Computed values

According to r²SCAN, cubic MgO2 (-1% biaxial strain parallel to (001)) has a static εr of 6.2. At the r²SCAN+D3(BJ) level, cubic NaRa2O6Cl (Fm-3m) shows a static εr of 12.2. According to GGA-PBEsol, rhombohedral ScN (R3m) has a static εr of 13.3. Measurements on ScN (Fm-3m) find a static permittivity of 29.5 (film, spectroscopic ellipsometry). At the r²SCAN+D3(BJ)-ATM level, monoclinic La2HfZrO7 (Cm) shows a static εr of 11.4. According to GGA-PBEsol, monoclinic Ca2MgTeO6 (C2/m) has a static εr of 17.5. At the GGA-PBEsol level, trigonal TiPt2O6 (P-31m) (remark: doubtful) shows a static εr of 28.3. At the r²SCAN level, antifluorite Mg2C ((001) biaxial strain, ε∥ = +3%, ε⊥ = 0) shows a static εr of 17.4. According to GGA-PBEsol, K6PbGeSe6 (Cm) has a static εr of 11.9. According to GGA-PBEsol, triclinic CaHgIn2F10 (P-1) has a static εr of 9.0. According to r²SCAN, Cs4AuCuAs2 (C2/m) (+1.5% uniaxial strain along [100], other dimensions held) (remark: doubtful) has a static εr of 12.5. At the r²SCAN level, PbCd3Se3Te (Pmm2) (+3% biaxial strain in the (010) plane, other dimensions held) shows a static εr of 11.6. According to GGA-PBEsol, Rh2O3(II)-type Al2O3 has a static εr of 12.2. As measured, Al2O3 (alumina) has a static permittivity of 9.8 (at 100 MHz). At the r²SCAN level, rhombohedral Ti2PtNiGe2 (R3m) (+2% [0001] uniaxial strain, lateral dimensions fixed) (remark: doubtful) shows a static εr of 25.8. According to GGA-PBEsol, monoclinic Cs2Cd2SnTe4 (C2/m) has a static εr of 22.3. According to r²SCAN, tetragonal Hf2N2O (I4/mmm) has a static εr of 12.1. According to GGA-PBEsol, rhombohedral SrBi2ZrO6 (R3) (at 2 GPa) has a static εr of 34.7. According to GGA-PBEsol, orthorhombic YMoN3 (Ama2) (remark: doubtful) has a static εr of 25.7. At the GGA-PBEsol level, tetragonal NaBaSF (P4/nmm) (+3.6% [001] uniaxial strain) shows a static εr of 12.3. At the GGA-PBEsol level, Ba2MgS3 (P-3m1) shows a static εr of 17.0. At the BLYP level, tetragonal CsRb2KS2 (P-4m2) shows a static εr of 7.4. According to r²SCAN, monoclinic CdHgZn2S4 (Cm) (+0.75% [010] uniaxial strain) has a static εr of 11.3. According to GGA-PBEsol, orthorhombic GaAl3P3Sb (Pmm2) (remark: doubtful) has a static εr of 12.1. According to N12, MgHgS2 (R-3m) has a static εr of 8.6. At the GGA-PBEsol level, orthorhombic Cs2AuAs (Cmcm) ((001) biaxial strain, ε∥ = +1.5%, ε⊥ = 0) (remark: doubtful) shows a static εr of 14.5. At the r²SCAN level, monoclinic KTlS5 (Cm) shows a static εr of 9.4. At the GGA-PBEsol level, ZrTi2O6 (Cm) (at 2.5 GPa) shows a static εr of 33.0. According to r²SCAN, monoclinic Mg2CdS3 (Cc) (using the Mg2ZnS3 cell parameters) has a static εr of 6.5. According to r²SCAN, triclinic Al3Ga5C2O8 (P1) has a static εr of 6.8. At the r²SCAN+D3(BJ) level, orthorhombic GaVO4 (Cmcm) shows a static εr of 10.2. According to GGA-PBEsol, monoclinic SrCaMg4P2As2 (Cm) has a static εr of 15.2. At the GGA-PBEsol level, orthorhombic Mg2GeO4 (Imma) shows a static εr of 8.7. At the GGA-PBEsol level, orthorhombic TiSi2C3 (Pmm2) (remark: doubtful) shows a static εr of 16.3.